Computed values

We ran r²SCAN on GeTe3O8 (Ia-3) and found that its shear modulus is 50 GPa and its Young's modulus is 109 GPa.
When SrAlGeO3(BO3) (P-3) is calculated with r²SCAN, the shear modulus is 62 GPa and the Young's modulus is 160 GPa.
We ran r²SCAN on Sn2GeTe3 (P31) and found that its shear modulus is 20 GPa and its Young's modulus is 50 GPa.
We ran r²SCAN on LaMgP2 (P21/c) and found that its shear modulus is 22 GPa and its Young's modulus is 57 GPa.
When C12H11BNF3 (P1) is calculated with r²SCAN+rVV10, the shear modulus is 3 GPa and the Young's modulus is 9 GPa.
We ran r²SCAN+rVV10 on Na2GeBrCl3 (Cm) and found that its shear modulus is 11 GPa and its Young's modulus is 27 GPa.
When SeS (P4/nmm) is calculated with r²SCAN+rVV10, the shear modulus is 11 GPa and the Young's modulus is 28 GPa.
When Ga3OCl5 (P-1) is calculated with r²SCAN+rVV10, the shear modulus is 7 GPa and the Young's modulus is 18 GPa.
When CuAgP4 (P21) is calculated with r²SCAN, the shear modulus is 41 GPa and the Young's modulus is 106 GPa.
When FeGaRh2O6 (R3) is calculated with r²SCAN+U, the shear modulus is 83 GPa and the Young's modulus is 222 GPa.
We ran r²SCAN+rVV10 on (NO)(AsF6) (P1) and found that its shear modulus is 11 GPa and its Young's modulus is 28 GPa.
We ran r²SCAN on Mg6Se5S (C2/m) and found that its shear modulus is 48 GPa and its Young's modulus is 118 GPa.
We ran r²SCAN+rVV10 on K2Se3 (Aea2) and found that its shear modulus is 12 GPa and its Young's modulus is 30 GPa.
When BiInSnGeTe6 (P-3) is calculated with r²SCAN+rVV10, the shear modulus is 14 GPa and the Young's modulus is 34 GPa.
We ran r²SCAN on γ-MgAgSb and found that its shear modulus is 21 GPa and its Young's modulus is 57 GPa. In the lab, MgAgSb (I-4c2) shows a Young's modulus of 55 GPa (polycrystal, nanostructure, indentation).
We ran r²SCAN on LuBi3O6 (R-3) and found that its shear modulus is 35 GPa and its Young's modulus is 87 GPa.